Ga4 Ir1 Ru3 (R-3m)
functional: optB86b-vdW
density of states within about 0.2 eV of the Fermi energy: 0.709 states/eV per atom

Bi1 Ni1 Pd6 (P4/mmm)
functional: PET-OMat-S (machine-learned potential)
G_VRH: 34.60 GPa
Young's modulus E in the Hill approximation: 95.88 GPa
elastic stiffness coefficient c11: 170.7 GPa
elastic stiffness coefficient c12: 125.3 GPa
elastic stiffness coefficient c13: 125.8 GPa
elastic stiffness coefficient c33: 162.0 GPa

Ge1 Mn2 (P6_3/mmc), no spin
functional: optB88-vdW
volume: 12.0 Å³/atom

Mo2 Ni1 Rh1 (P4/mmm)
functional: r2SCAN
formation enthalpy: -0.04 eV atom⁻¹

Cd3 S2 Se4 Zn3 (P3m1)
functional: PBEsol
CBM effective mass: 0.09 m_e

Ca2 S4 Si1 (P2_1/m)
functional: vdW-DF-C09
orientationally averaged effective hole mass (harmonic average): 0.766 m_e

Co4 Ga1 Mg3 (P4/mmm)
functional: r2SCAN
remark: doubtful: it relaxed to a cell whose proportions differ from the given one's by over 8%
bulk modulus K: 94 GPa

Ge3 Mo1 Zr4 (I4/mcm)
functional: vdW-DF-cx
density of states within about 0.4 eV of the Fermi energy: 0.626 states/eV per atom

Hf1 O4 V1 (I4_1md)
functional: r2SCAN
net spin moment: 0.17 μ_B/atom

S3 Ti2 (R-3), +1.5% uniaxial strain along [11-20]
functional: r2SCAN
cell length a: 5.962 Å
lattice parameter c: 17.24 Å
calculated density: 3.573 g/cm^3
⟨dNN⟩: 2.451 Å
shortest S nearest-neighbour distance: 2.445 Å
maximum first-shell bond length around sulfur: 2.486 Å
measured: unstrained S3 Ti2 (hexagonal): density = 3.56 g/cm³

P3 Rh4 Sr1 (P4/mmm), +1.2% shear strain between [110] and [001]
functional: PBEsol
density of states within about 0.2 eV of the Fermi energy: 0.344 states/eV per atom
E_strained − E_unstrained: 0.360 meV per atom
τ: 0.601 GPa

Ti3GaC (Pm-3m)
functional: r2SCAN
formation enthalpy: -0.74 eV atom⁻¹

Mn4Fe3Ni (I4/mmm)
functional: rVV10
density of states within about 0.2 eV of the Fermi energy: 1.078 states/eV per atom
spin polarisation near the Fermi level: 60.00 %
G_VRH: 91.90 GPa
Young's modulus E in the Hill approximation: 237.9 GPa
elastic stiffness coefficient c11: 350.1 GPa
elastic stiffness coefficient c12: 65.56 GPa

Ca3Al3Si2TaO14 (P321)
functional: SCAN
remark: doubtful: it includes the strain energy of another functional's geometry
formation enthalpy: -3.37 eV atom⁻¹

Al1 As1 S1 Si1 (P3m1)
functional: rev-vdW-DF2
CBM effective mass: 0.50 m_e

hexagonal CdTe
functional: PBEsol
volume: 33.9 Å³/atom
measured: CdTe (F-43m): volume = 34.01 Å³/atom (diffraction)

alpha-PbO2-type SnO2 (Pbcn), -4.5% biaxial strain in the (100) plane
functional: HSE06
theoretical band gap: 3.31 eV
measured: SnO2 (Pbcn): band gap = 3.74 eV (film, optical transmission)

Ge1 Li1 Na1 O6 Te1 (R3), -1% biaxial strain in the (0001) plane
functional: HSE06
theoretical band gap: 5.40 eV

RbAuCl4 (P21/c)
functional: HSE06@PBE
theoretical lowest direct band-gap energy E_dir: 2.811 eV

Co1 Mo1 Ni2 Si4 W1 (C2), at 4 GPa
functional: BEEF-vdW
volume: 13.9 Å³/atom

Cu3 Mo1 Se4 (P-43m)
functional: PBEsol+DMFT
theoretical band gap: 0.00 eV

Ti2ZnN MAX phase
functional: optB88-vdW
formation enthalpy: -1.26 eV atom⁻¹

SrMg4Ge3 (P4/mmm)
functional: PBEsol
remark: without LO-TO splitting
highest phonon wavenumber at q = 0 (without LO–TO splitting): 289 cm-1

ordered ZrS0.2Se1.8 (P3m1)
functional: HISS
theoretical band gap: 1.30 eV

alpha-ThSi2-type LaSi2 (I41/amd)
functional: PBEsol
volume: 21.0 Å³/atom

Na1 O3 U1 (Pm-3m)
functional: r2SCANh
largest local spin magnetic moment μ_spin: 0.869 Bohr magnetons
measured: Na1 O3 U1 (Pnma): ordered moment = 0.2 μB (for U, low-temperature neutron powder diffraction)

Al4 In2 N3 P3 (P3m1)
functional: N12
formation enthalpy: -0.26 eV atom⁻¹

Ga1 Ge1 Na1 Se4 (I-4), on the lattice of AgGaGeSe4
functional: PBEsol
elastic stiffness coefficient c33: 54.45 GPa
elastic stiffness coefficient c44: 13.88 GPa
ν (Hill average): 0.383
aggregate compressional wave velocity VP: 3.211 km s⁻¹
polycrystalline shear wave velocity: 1.400 km s⁻¹
Debye temperature from elastic constants: 162.2 K

Sr2RhPt3Si4 (P-4m2)
functional: PET-OMat-S (machine-learned potential)
remark: without LO-TO splitting
highest phonon wavenumber at q = 0 (without LO–TO splitting): 327 cm-1

beta-acetonitrile (C2H3N), at 1 GPa
functional: HSE12
CBM effective mass: 1.09 m_e

Ge1 Ni1 O3 (R32), R32 order with 75% unlike pairs
functional: rigid-ion Morse (force field)
energy relative to the R-3 ordering with 25% unlike pairs: 28.58 meV per atom

C7H4NiO2S7 (C2/c), at 1 GPa
functional: MACE-MPA-0+D3(BJ) (machine-learned potential)
remark: without LO-TO splitting
highest phonon wavenumber at q = 0 (without LO–TO splitting): 3128 cm-1